Computed values

According to r2SCAN meta-GGA, Hf2Sn2O in P-3m1 has a ΔEf of -0.90 eV per atom. According to SCAN+rVV10, Ti₂Rh in I4/mmm has a density of electronic states g(E) within roughly 0.2 eV on either side of the Fermi level of 0.417 states/eV per atom and an average Fermi velocity of 4.355 10⁵ m/s. At the r2SCAN meta-GGA level, Na2ZnSiS4 in I-4 shows a ΔEf of -1.14 eV per atom. In the lab, RbCO3 (P21/c) shows a volume of 15.37 Å³/atom (diffraction). At the TM level, RbCO₃ in R-3c shows an average volume per atom of 19.6 Å³ per atom. According to r2SCAN meta-GGA, BaCaAs₂ in P-6m2 has an average volume per atom of 31.6 Å³ per atom. According to r2SCAN+rVV10, VMnF6 in R-3 (remark: not the ground state) has a maximum site-projected spin moment of 4.328 Bohr magnetons. At the HISS level, HfIn2Ga in I-4m2 (remark: without LO-TO splitting) shows a top zone-centre optical mode of 183 cm⁻¹. According to DFT-LDA, LiSr₂NS in P4/mmm has a ΔEf of -1.50 eV per atom. At the MACE-MPA-0+D3(BJ) (machine-learned potential) level, Ga₆NP₄As in R3 shows an average volume per atom of 18.9 Å³ per atom. At the WC level, Ag₂CdSiSe₂Te₂ in C2 shows a calculated band gap of 0.24 eV. At the r2SCAN meta-GGA level, BaPdO₃ in P6₃mc shows a ΔEf of -1.70 eV per atom. According to GGA-PBEsol, MnCo2Ge in Fm-3m (+1.6% uniaxial strain along [111], other dimensions held) has a frequency of the lowest Γ-point optical mode (negative values denote imaginary frequencies) of 207.1 cm⁻¹. In experiments on BaCd2As2 (P-3m1), the band gap is 0.73 eV (powder, photoluminescence). At the DFT-LDA level, CaAl2Si2-type BaCd2As2 in P-3m1 shows a calculated band gap of 0.24 eV. At the r2SCAN meta-GGA level, CuAl in Pnma shows a frequency of the lowest Γ-point optical mode (negative values denote imaginary frequencies) of 42.72 cm⁻¹. According to r2SCAN meta-GGA, CsAsO₃ in Pmmn has an electron effective mass of 0.55 mₑ. According to GGA-PBEsol, Y₃ScAg₆ in Amm2 has a ΔEf of -0.31 eV per atom.